| Crystal | Space group | Theory | Remark | Atomic volume [Å³/atom] | observed |
|---|---|---|---|---|---|
| triclinic Sb4SeTe5 | P-1, No. 2 | PBE+D3(BJ) | - | 31 | - |
| orthorhombic niobium pentoxide | Pbam, No. 55 | DFT-PBEsol | - | 17 | Nb2O5 (C2/c): volume 11.91 Å³/atom (diffraction) |
| cubic LiAg3I4 | P-43m, No. 215 | DFT-PBEsol | - | 33 | - |
| orthorhombic AgCuAu2Sn2 | Immm, No. 71 | DFT-PBE | - | 20 | - |
| HfTiVN3 | Imm2 | PET-OMat-S (machine-learned potential) | - | 10 | - |
| monoclinic ZrGe2Si3N8 | C2/m, No. 12 | MACE-MPA-0 (machine-learned potential) | - | 10 | - |
| orthorhombic Al3InPAs3 | Amm2, No. 38 | SevenNet-l3i5 (machine-learned potential) | - | 24 | - |
| Ga3Al2PAs4 | R3m | DFT-PBE | - | 23 | - |
| monoclinic Pt2SSe2Te | Cm, No. 8 | DFT-PBE | - | 22 | - |
| CsYAg8 | C2/m | DFT-PBE | - | 28 | - |
| GaAl3PAs3 | Amm2 | PBE+D4 | - | 22 | - |
| monoclinic selenium disulfide | C2, No. 5 | PBE+D3(BJ) | doubtful | 23 | - |